Calculated properties

tetragonal tungsten disilicide in No. 139 was studied in DFT-PBEsol, where its polycrystalline shear modulus G equals 200 GPa, its aggregate Young's modulus equals 467 GPa, its isotropic Poisson ratio ν equals 0.167, its elastic constant C11 equals 443 GPa, its elastic constant C12 equals 128 GPa and its elastic constant C13 equals 101 GPa. As measured, it has a shear modulus of 204 GPa, a Young's modulus of 468 GPa, a Poisson's ratio of 0.15 (single crystal, ultrasonic pulse echo at room temperature), a C11 of 442.8 GPa, a C12 of 121.7 GPa and a C13 of 81 GPa.

Within rVV10, rock-salt EuS in Fm-3m is found to have a polycrystalline shear modulus G of 40.7 GPa, an aggregate Young's modulus of 98.9 GPa, an isotropic Poisson ratio ν of 0.215, an elastic constant C11 of 150 GPa, an elastic constant C12 of 12.0 GPa and an elastic constant C13 of 12.0 GPa. Experimentally, it has a C11 of 130 GPa (ultrasonic velocity) and a C12 of 11 GPa (ultrasonic velocity).

Within BEEF-vdW, galenobismutite (Bi2PbS4) (remark: it relaxed far from the starting structure) is found to have a polycrystalline shear modulus G of 15.4 GPa, an aggregate Young's modulus of 39.4 GPa, an isotropic Poisson ratio ν of 0.281, an elastic constant C11 of 40.3 GPa, an elastic constant C12 of 15.5 GPa and an elastic constant C13 of 5.5 GPa.

Within DFT (r2SCAN), cubic aluminum arsenide is found to have a polycrystalline shear modulus G of 45.3 GPa, an isotropic Poisson ratio ν of 0.251, an elastic constant C44 of 58.6 GPa and an elastic constant C66 of 58.6 GPa. In experiments on AlAs (F-43m), the shear modulus is 44 GPa, the Poisson's ratio is 0.27 and the C44 is 57 GPa (zincblende, 298 K).

Within r2SCAN+rVV10, α-alumina in No. 167 is found to have a polycrystalline shear modulus G of 167 GPa, an aggregate Young's modulus of 412 GPa, an isotropic Poisson ratio ν of 0.235, an elastic constant C11 of 504 GPa, an elastic constant C12 of 165 GPa and an elastic constant C13 of 123 GPa. As measured, it has a shear modulus of 162 GPa (α (corundum), ceramic, 99.9% pure), a Young's modulus of 386 GPa (α (corundum), ceramic, 99.9% pure), a Poisson's ratio of 0.25 (ruby), a C11 of 497 GPa (corundum, 298 K), a C12 of 158 GPa (sapphire, single crystal) and a C13 of 116 GPa (trigonal (rhombohedral), single crystal).

CeRhIn5 in P4/mmm was studied in BLYP, where its polycrystalline shear modulus G equals 28.5 GPa, its aggregate Young's modulus equals 72.2 GPa, its isotropic Poisson ratio ν equals 0.268, its elastic constant C11 equals 94.3 GPa, its elastic constant C12 equals 26.3 GPa and its elastic constant C13 equals 34.7 GPa. Experimentally, it has a C11 of 146.7 GPa (tetragonal HoCoGa5 type, single crystal, 300 K, resonant ultrasound spectroscopy), a C12 of 45.8 GPa (tetragonal HoCoGa5 type, single crystal, 300 K, resonant ultrasound spectroscopy) and a C13 of 54 GPa (tetragonal HoCoGa5 type, single crystal, 300 K, resonant ultrasound spectroscopy).

manganese tetraboride in No. 14 was studied in DFT (LDA), where its polycrystalline shear modulus G equals 259 GPa, its aggregate Young's modulus equals 604 GPa, its isotropic Poisson ratio ν equals 0.168, its elastic constant C11 equals 576 GPa, its elastic constant C12 equals 102 GPa and its elastic constant C13 equals 118 GPa.

magnesium silicide in No. 225 was studied in HSE06+D3, where its polycrystalline shear modulus G equals 55.0 GPa, its aggregate Young's modulus equals 128 GPa, its isotropic Poisson ratio ν equals 0.166, its elastic constant C11 equals 137 GPa, its elastic constant C12 equals 27.5 GPa and its elastic constant C13 equals 27.5 GPa. When it is measured, the shear modulus is 47.6 GPa (Voigt average from measured stiffnesses), the Young's modulus is 120 GPa (antifluorite), the Poisson's ratio is 0.18, the C11 is 121 GPa (single crystal, 298 K, adiabatic) and the C12 is 22 GPa.

Within OFR2, rock-salt strontium telluride in No. 225 is found to have a polycrystalline shear modulus G of 22.9 GPa, an aggregate Young's modulus of 56.8 GPa, an isotropic Poisson ratio ν of 0.242, an elastic constant C11 of 88.3 GPa, an elastic constant C12 of 10.8 GPa and an elastic constant C13 of 10.8 GPa.

Within revPBE+D3, indium niobate in No. 13 is found to have a polycrystalline shear modulus G of 61.0 GPa, an aggregate Young's modulus of 163 GPa, an isotropic Poisson ratio ν of 0.334, an elastic constant C11 of 241 GPa, an elastic constant C12 of 136 GPa and an elastic constant C13 of 138 GPa.

trinickel phosphide in No. 82 was studied in BLYP, where its polycrystalline shear modulus G equals 37.8 GPa, its aggregate Young's modulus equals 105 GPa, its isotropic Poisson ratio ν equals 0.394, its elastic constant C11 equals 201 GPa, its elastic constant C12 equals 150 GPa and its elastic constant C13 equals 144 GPa.

Within HSEsol, half-Heusler BiLaPd is found to have a polycrystalline shear modulus G of 40.1 GPa, an aggregate Young's modulus of 104 GPa, an isotropic Poisson ratio ν of 0.293, an elastic constant C11 of 149 GPa, an elastic constant C12 of 50.9 GPa and an elastic constant C13 of 50.9 GPa. Measurements on it find a Young's modulus of 83 GPa (half-Heusler, polycrystal, spark plasma sintered, PEM).

Co3O4 in Fd-3m was studied in DFT (LDA), where its polycrystalline shear modulus G equals 83.7 GPa, its aggregate Young's modulus equals 226 GPa, its isotropic Poisson ratio ν equals 0.352, its elastic constant C11 equals 367 GPa, its elastic constant C12 equals 199 GPa and its elastic constant C13 equals 199 GPa. When it is measured, the shear modulus is 83.7 GPa (polycrystal, 295 K, resonant ultrasound spectroscopy), the Young's modulus is 219 GPa (polycrystal, 295 K, resonant ultrasound spectroscopy) and the Poisson's ratio is 0.308 (polycrystal, 295 K, resonant ultrasound spectroscopy).

Bi2Ga4O9 in No. 55 was studied in vdW-DF2, where its polycrystalline shear modulus G equals 46.9 GPa, its aggregate Young's modulus equals 118 GPa, its isotropic Poisson ratio ν equals 0.259, its elastic constant C11 equals 116 GPa, its elastic constant C12 equals 59.6 GPa and its elastic constant C13 equals 45.4 GPa.

Within PBE0, β-silicon carbide is found to have a polycrystalline shear modulus G of 202 GPa, an aggregate Young's modulus of 471 GPa, an isotropic Poisson ratio ν of 0.163, an elastic constant C11 of 418 GPa, an elastic constant C12 of 141 GPa and an elastic constant C13 of 141 GPa. Experimentally, SiC (F-43m) has a shear modulus of 168.3 GPa (β, cubic), a Young's modulus of 410 GPa (beta, ceramic, sintered), a Poisson's ratio of 0.21 (β, ceramic), a C11 of 395 GPa (3C, single crystal) and a C12 of 142 GPa (β, single crystal, 298 K).

Within HSE06+D3, rutile (titanium dioxide) is found to have a polycrystalline shear modulus G of 127 GPa, an aggregate Young's modulus of 327 GPa, an isotropic Poisson ratio ν of 0.287, an elastic constant C11 of 314 GPa, an elastic constant C12 of 220 GPa and an elastic constant C13 of 180 GPa. When TiO2 (P42/mnm) is measured, the shear modulus is 111.6 GPa (Hill average of measured elastic constants), the Young's modulus is 283 GPa (rutile, ceramic), the Poisson's ratio is 0.281 (rutile, single crystal, 298 K, Hill average from single-crystal constants, Brillouin scattering), the C11 is 273 GPa (rutile, single crystal, 293 K), the C12 is 173.3 GPa (rutile, single crystal) and the C13 is 149 GPa (rutile, single crystal, 293 K).

Within r2SCAN+rVV10, potassium iodide in No. 225 is found to have a polycrystalline shear modulus G of 7.17 GPa, an aggregate Young's modulus of 18.4 GPa, an isotropic Poisson ratio ν of 0.281, an elastic constant C11 of 36.0 GPa, an elastic constant C12 of 3.0 GPa and an elastic constant C13 of 3.0 GPa. Experimentally, KI (Fm-3m) has a shear modulus of 5.96 GPa (NaCl structure, polycrystal, 298 K, Voigt-Reuss-Hill average of single-crystal constants, from single-crystal elastic constants), a Young's modulus of 14 GPa, a Poisson's ratio of 0.288 (rock salt, single crystal, 298 K, Hill average of single-crystal constants, ultrasonic pulse), a C11 of 26.7 GPa (single crystal, 293 K, ultrasonic) and a C12 of 4.26 GPa (rock salt, single crystal).

Within r2SCANh, rock-salt titanium carbide in No. 225 is found to have a polycrystalline shear modulus G of 203 GPa, an aggregate Young's modulus of 488 GPa, an isotropic Poisson ratio ν of 0.201, an elastic constant C11 of 545 GPa, an elastic constant C12 of 136 GPa and an elastic constant C13 of 136 GPa. Experiment gives TiC (Fm-3m) a shear modulus of 184 GPa, a Young's modulus of 450 GPa, a Poisson's ratio of 0.19 (face centered cubic), a C11 of 524.5 GPa (single crystal, 298 K) and a C12 of 113 GPa (cubic, single crystal, 298 K).

hcp terbium in No. 194 was studied in DFT (LDA), where its polycrystalline shear modulus G equals 23.7 GPa, its aggregate Young's modulus equals 60.7 GPa, its isotropic Poisson ratio ν equals 0.278, its elastic constant C11 equals 76.6 GPa, its elastic constant C12 equals 22.2 GPa and its elastic constant C13 equals 32.3 GPa. Measurements on Tb (P63/mmc) find a shear modulus of 22.1 GPa (hcp), a Young's modulus of 58 GPa, a Poisson's ratio of 0.261 (derived from other measured elastic data), a C11 of 69.24 GPa (α, close-packed hexagonal, single crystal, 300 K), a C12 of 24.32 GPa (α, hcp, single crystal, 300 K, adiabatic) and a C13 of 21.79 GPa (α, close-packed hexagonal, single crystal, 300 K).

Within DFT-PBE, post-perovskite calcium iridate is found to have a polycrystalline shear modulus G of 71.4 GPa, an aggregate Young's modulus of 186 GPa, an isotropic Poisson ratio ν of 0.305, an elastic constant C11 of 368 GPa, an elastic constant C12 of 89.2 GPa and an elastic constant C13 of 67.2 GPa.

L10 titanium aluminide was studied in r2SCAN+D4, where its polycrystalline shear modulus G equals 77.6 GPa, its aggregate Young's modulus equals 191 GPa, its isotropic Poisson ratio ν equals 0.229, its elastic constant C11 equals 211 GPa, its elastic constant C12 equals 63.6 GPa and its elastic constant C13 equals 83.8 GPa. Measurements on TiAl (L1_0, P4/mmm) find a Young's modulus of 173 GPa (298 K). Measurements on TiAl (γ, P4/mmm) find a shear modulus of 75.7 GPa (298 K) and a Poisson's ratio of 0.238.

post-perovskite CaO3Pt was studied in LAK, where its polycrystalline shear modulus G equals 78.8 GPa, its aggregate Young's modulus equals 203 GPa, its isotropic Poisson ratio ν equals 0.290, its elastic constant C11 equals 354 GPa, its elastic constant C12 equals 95.6 GPa and its elastic constant C13 equals 63.8 GPa.

cesium tetrachloromercurate in No. 62 was studied in rev-vdW-DF2, where its polycrystalline shear modulus G equals 3.56 GPa, its aggregate Young's modulus equals 9.74 GPa, its isotropic Poisson ratio ν equals 0.365, its elastic constant C11 equals 33.9 GPa, its elastic constant C12 equals 8.4 GPa and its elastic constant C13 equals 7.2 GPa.

Within SCAN, hcp ruthenium is found to have a polycrystalline shear modulus G of 218 GPa, an aggregate Young's modulus of 543 GPa, an isotropic Poisson ratio ν of 0.246, an elastic constant C11 of 633 GPa, an elastic constant C12 of 207 GPa and an elastic constant C13 of 200 GPa. When it is measured, the shear modulus is 168.6 GPa, the Young's modulus is 431.49 GPa (polycrystal, 298 K), the Poisson's ratio is 0.25 (hcp), the C11 is 562.6 GPa (hcp), the C12 is 187.8 GPa (hcp, single crystal, 298 K) and the C13 is 168 GPa.